| crystal | space group | case | method | remark | result | experiment |
|---|---|---|---|---|---|---|
| CoMgK2H6 | P-3m1, trigonal | (11-20)-oriented surface, 11.5 Å thick film | DFT-HSE06 | - | calculated band gap 0.00 eV | - |
| Ta2Ru5Co | P4/mmm | - | SevenNet-l3i5 (machine-learned potential) | - | shear modulus (Hill average) 44.53 GPa; Young's modulus (Hill average) 126.7 GPa; elastic constant C11 321.8 GPa; elastic constant C12 227.2 GPa; elastic constant C13 263.6 GPa; elastic constant C33 329.1 GPa | - |
| La5Sn2O12 | C2/m | Al substituting for Sn, 1 in 4 | PET-MAD-S 1.6 (machine-learned potential) | - | substitution energy -0.84 eV | - |
| AlZn3Sc2 | P6_3/mmc, hexagonal | - | rev-vdW-DF2 | doubtful: it includes the strain energy of another functional's geometry | formation energy -0.40 eV per atom | - |
| LiSiGeAs3 | Cc, monoclinic | - | DFT-HSE06 | - | formation energy -0.23 eV per atom | - |
| Y2Co3ZnGe4 | P-4m2 | - | DFT-r2SCAN | - | density of states within about 0.4 eV of the Fermi level 0.571 states/eV per atom; spin polarisation near the Fermi level -10.78 %; largest spin moment on one atom 1.598 μB | - |
| IrV5 | Cmmm, orthorhombic | (010)-oriented surface, 12.5 Å thick film | HSEsol | - | work function 4.92 eV | - |
| Al3Ga4As7 | C2, monoclinic | neutral Ga-site vacancy (V(Ga)) (site 1 of 2), calculated in a cell of 56 atoms | DFT-r2SCAN | - | mean outward shift of the defect site's first shell of neighbours -0.186 Å; largest shift of a host atom 0.194 Å | - |
| Ag2Mg6Sr | P4/mmm, tetragonal | K atom occupying a Sr lattice site (K(Sr)), 1 out of 4 | DFT-r2SCAN | - | density of states within about 0.4 eV of the Fermi level 0.379 states/eV per atom | - |
| Na3B20 | P2/m, monoclinic | F atom occupying a B lattice site (F(B)) (site 2 of 6), 1 out of 40 | DFT-HSE06 | - | density of states within about 0.4 eV of the Fermi level 0.076 states/eV per atom | - |
| rutile hafnium dioxide | - | - | DFT-r2SCAN | - | shear modulus (Hill average) 108.7 GPa; Young's modulus (Hill average) 281.2 GPa; elastic constant C11 285.0 GPa; elastic constant C12 199.9 GPa; elastic constant C13 153.8 GPa; elastic constant C44 109.3 GPa | HfO2 (P21/c): shear modulus 109.2 GPa (powder, sonic resonance at room temperature); HfO2 (phase not stated): Young's modulus 220 GPa |
| Al2GaInN4 | Pm, monoclinic | neutral Al-site vacancy (V(Al)) (site 3 of 4), calculated in a cell of 32 atoms | r2SCAN+D4 | doubtful: the cell, or its vacuum, may be too small for this result | calculated widest gap near the Fermi level 1.025 eV; calculated gap between filled and empty levels 0.686 eV | - |